{"compound": "InTi2C", "space_group": "P6_3/mmc, #194", "system": "external pressure of 2.5 GPa", "method": "GGA-PBEsol", "relative volume change [%]": -1.705}
{"compound": "VGeSi", "space_group": "P4/nmm, #129", "method": "r²SCAN", "formation energy from the elements [eV per atom]": -0.22}
{"compound": "MgO", "system": "external pressure of 4.5 GPa", "experiment": "MgO (rocksalt, Fm-3m) at ambient pressure: highest zone-centre phonon = 396 cm⁻¹ (single crystal, 300 K, infrared spectroscopic ellipsometry)", "method": "GGA-PBEsol", "remark": "without LO-TO splitting", "highest Γ-point phonon frequency [cm⁻¹]": 411}
{"compound": "chalcopyrite GaCuTe2", "space_group": "I-42d, #122", "experiment": "GaCuTe2 (I-42d): hole mass = 0.65 m_e (powder, doped, 300 K, density-of-states mass from measured Seebeck and Hall data)", "method": "PBEsol+D3(BJ)", "hole effective mass mh* harmonically averaged over directions [m₀]": 0.117}
{"compound": "antifluorite Na2S", "space_group": "Fm-3m", "system": "-3% biaxial strain in the (110) plane", "method": "PBE0@PBE", "calculated band gap [eV]": 4.29}
{"compound": "SrCuP", "space_group": "P63/mmc", "method": "DFT-LDA", "atomic volume [Å³/atom]": 19.5}
{"compound": "K2Te", "space_group": "Fm-3m", "method": "GGA-PBEsol", "G_Hill [GPa]": 7.00, "Hill-averaged Young's modulus [GPa]": 18.13, "C11 [GPa]": 24.59, "C12 [GPa]": 9.90, "C44 [GPa]": 6.77}
{"compound": "Al", "system": "external pressure of 3 GPa", "experiment": "Al (Fm-3m) at ambient pressure: bulk modulus = 75.5 GPa (293 K, 99.99% purity)", "method": "PET-OMAD-S (machine-learned potential)", "bulk modulus [GPa]": 91}
{"compound": "CdSe", "space_group": "Fm-3m", "experiment": "CdSe (α (hexagonal), P63mc): formation enthalpy = -136 kJ/mol (298 K)", "method": "DFT-LDA", "remark": "doubtful: it includes the strain energy of another functional's geometry", "formation energy from the elements [eV per atom]": -0.43}
{"compound": "w-BN", "space_group": "P6_3mc, #186", "system": "[11-20]–[0001] shear strain: +2.25%", "method": "GGA-PBEsol", "⟨dNN⟩ [Å]": 1.553, "shortest B–neighbor distance in the first coordination shell [Å]": 1.553, "maximum first-shell bond length around boron [Å]": 1.575}
{"compound": "In2Ni3S2 shandite", "method": "r²SCAN", "phonon resistivity ρph perpendicular to c at room temperature [μΩ-cm]": 20.37, "ρc (phonon-limited, 300 K) [μΩ-cm]": 45.72, "electron-phonon coupling strength λ": 0.237, "electron mean free path at room temperature [nm]": 8.918}
{"compound": "TiHf2C3", "space_group": "P-3m1, #164", "method": "DFT-LDA", "atomic volume [Å³/atom]": 11.2}